- fluorite calcium difluoride, uniaxial strain ∥ [001]: +1%, transverse dimensions constant: MACE-MPA-0 (machine-learned potential) (remark: without LO-TO splitting) highest zone-center phonon 287 cm⁻¹; vs lab value: unstrained CaF2 (fluorite, Fm-3m): highest zone-centre phonon 320 cm⁻¹ (Raman spectroscopy)
- WTa2N3 (P-6m2), fixed WMo2N3 cell: DFT-PBEsol mean distance to the nearest neighbour 2.169 Å, mean distance from the Ta site to its 6 nearest neighbours 2.183 Å
- Cu3Co2Ni3 (P-4m2): DFT-PBEsol density of states within about 0.2 eV of the Fermi level 1.202 states/eV per atom, spin polarisation near the Fermi level -70.29 %, largest spin moment on one atom 1.625 μB
- SmLaFe2Sn4 (Cmcm): DFT-PBE formation energy -0.3 eV per atom
- BaSrTi2O6 (BST 50/50) (Cm), -1.5% [010] uniaxial strain: DFT-PBEsol lattice constant a 8.009 Å, lattice constant b 7.737 Å, lattice constant c 3.953 Å, density 5.649 g/cm³, mean distance to the nearest neighbour 2.050 Å, shortest distance from Ti to its first shell of neighbours 1.858 Å
- ZrNbN2 (P4/mmm), +1.5% [100] uniaxial strain: DFT-PBE calculated band gap 0.0 eV
- HfNb2CN2 (P3m1): DFT-PBEsol formation energy -1.2 eV per atom
- HfSn3O8 (Pmmm), shear strain of +0.75% between the [100] and [001] directions: DFT-PBE energy relative to the unstrained cell 0.192 meV/atom, shear stress 0.649 GPa
- SnWO5 (Pm): DFT-PBEsol volume 14 Å³ per atom
- CuZnO2 (C2/m): DFT (r2SCAN) density 7.050 g/cm³, mean distance to the nearest neighbour 2.095 Å, lattice constant a 9.958 Å, lattice constant b 3.008 Å, lattice constant c 5.150 Å, β of the conventional cell 100.6 °
- MgZn3O4 (R3m), -3% [1-100] uniaxial strain: DFT-PBEsol lattice constant c 31.65 Å, density 5.025 g/cm³, mean distance to the nearest neighbour 1.966 Å, shortest distance from Zn to its first shell of neighbours 1.969 Å, longest distance from Zn to its first shell of neighbours 1.978 Å, mean transverse strain 1.118 %
- MoSe2 (molybdenum(IV) selenide), nanosheet: HSE03 ionization energy 5.6 eV